## ScAl3O6 [R3]
PBEsol results
volume: 9.2 Å³/atom

## InGaSe2, sheet, +1.5% biaxial strain in its plane
r2SCAN results
calculated smallest direct gap: 1.721 eV

## Ga3As2Sb [Pm], constrained to the Al3As2Sb lattice
MACE-MPA-0+D3(BJ) (machine-learned potential) results
bulk modulus: 65 GPa

## Mn3S2Se [I-4m2], (100)-layered antiferromagnetic order
PBE results
net moment: 0.00 μB/atom

## In3P2As [Cc]
MACE-MPA-0+D3(BJ) (machine-learned potential) results
energy of formation: -0.18 eV/atom

## calcite-type vanadium(III) borate, (0001) plane strained biaxially by +1.2%
PBE results
net moment: 0.40 μB/atom
experiment: unstrained VBO3 (R-3c): saturation moment per atom = 0.362 μB (single crystal, static magnetisation)

## ordered Si0.5Ge0.5 [P63/mmc]
PET-OMat-S (machine-learned potential) results
shear modulus (Hill average): 14.36 GPa
Young's modulus (Hill average): 39.84 GPa
energy relative to the Imm2 structure: 374.1 meV/atom

## IrCoNiPdSi8 [R3m]
PET-OMat-S (machine-learned potential) results
shear modulus (Hill average): 38.83 GPa
Young's modulus (Hill average): 107.3 GPa
elastic constant C11: 206.0 GPa
elastic constant C12: 123.0 GPa
elastic constant C13: 125.3 GPa
elastic constant C33: 200.5 GPa

## ordered In0.75Sc0.25N [Pc]
PBE results
mean electron mass: 0.16 m_e

## DyBi2O4Br [P4/mmm]
PBE results
net moment: 0.63 μB/atom

## ReMoO6, nanosheet
PBE results
energy of formation: -1.69 eV/atom

## La2YTiO6 [P3m1]
PBE results
net moment: 0.10 μB/atom

## CuZr [Cm], under uniaxial strain of +1.6% in the [100] direction
PBEsol results
lattice constant a: 6.531 Å
lattice constant b: 8.134 Å
lattice constant c: 5.256 Å
density: 7.588 g/cm³
mean distance to the nearest neighbour: 2.606 Å
shortest distance from Zr to its first shell of neighbours: 2.665 Å
experiment: unstrained CuZr (amorphous): density = 7.3 g/cm³ (metallic glass)

## ordered Hf0.25Zr0.25Ti0.5O2 [I-4], constrained to the HfZrGe2O8 lattice
PBE results
remark: without LO-TO splitting
top optical phonon: 778 cm-1

## ordered Mg0.375Zn0.625O [Pm]
PET-MAD-S 1.6 (machine-learned potential) results
volume: 12.3 Å³/atom

## YSc6AlN8 [C2/m], ε = +1.6% along [001], all other strain components zero
PBE results
energy relative to the unstrained cell: 3.048 meV/atom
uniaxial stress, positive in tension: 5.340 GPa

## C3Si5 [Cmm2]
PET-OMat-S (machine-learned potential) results
volume: 12.6 Å³/atom

## Ti2AlC4 [Fd-3m], at 9 GPa
PET-OMat-S (machine-learned potential) results
volume: 11.3 Å³/atom

## silver selenogallate [I-42d], constrained to the AgGaS2 lattice
PBE results
mean distance to the nearest neighbour: 2.395 Å
mean distance from the Se site to its 4 nearest neighbours: 2.437 Å

## L10 PdHg
PBE results
lattice constant a: 3.083 Å
lattice constant c: 3.813 Å
density: 14.06 g/cm³
mean distance to the nearest neighbour: 2.896 Å
experiment: a = 3.027, c = 3.697 Å (296 K, powder XRD), density = 15.09 g/cm³ (potarite, calculated from cell, X-ray)

## Ni4Bi3Sb [P-3m1], P-3m1 ordering, 50% unlike pairs
WC results
remark: doubtful: it includes the strain energy of another functional's geometry
energy relative to the P-6m2 order: -0.087 meV/atom

## MoRu11 [R32]
PET-OMAD-S (machine-learned potential) results
remark: without LO-TO splitting
top optical phonon: 262 cm-1

## CuSn5O6 [Cm], at a pressure of 10 GPa
PBE+D3(BJ) results
density of states within about 0.4 eV of the Fermi level: 0.268 states/eV per atom

## ordered WS1.5Te0.5 [Pmc21]
PBE results
calculated smallest direct gap: 1.226 eV